Calculated properties

compound; space group; case; method; remark; ionisation energy by HSE06 at the most stable face [eV]; electron affinity by HSE06 [eV]; experiment
SrZnPF; P4/nmm, #129; (102) surface; HSE06, as a correction to r2SCAN+rVV10; -; 4.03; 2.32; -
Li₂In₂GeSe₆; Cc, #9; (010) surface; HSE06, as a correction to r2SCAN+rVV10; a learned potential puts a cut that couldn't be used 0.07 J/m² lower; 6.60; 4.44; -
CdZn2Se3; Cc; (010) surface; HSE06, as a correction to r2SCAN+rVV10; -; 6.24; 4.11; -
lanthanum gallium telluride LaGaTe₂; R-3m, #166; (0001) surface; HSE06, as a correction to r2SCAN+rVV10; -; 4.08; 3.29; -
B; Pnnm; (112) surface; HSE06, as a correction to r2SCAN+rVV10; about 0.4 eV less on a face of like energy; 5.88; 3.67; -
zinc tin sulfide Zn₂SnS₄; I-4, #82; (001) surface; HSE06, as a correction to r2SCAN+rVV10; -; 6.52; 3.91; -
Er₃CuGeS₇; P6₃, #173; (10-10) surface; HSE06, as a correction to r2SCAN+rVV10; 4f levels left out; 6.31; 3.54; -
zinc telluride ZnTe; -; (110) surface; HSE06, as a correction to r2SCAN; -; 5.68; 3.53; "ionisation energy 5.75 eV ((110) face); ZnTe (cubic, F-43m): electron affinity 3.5 eV"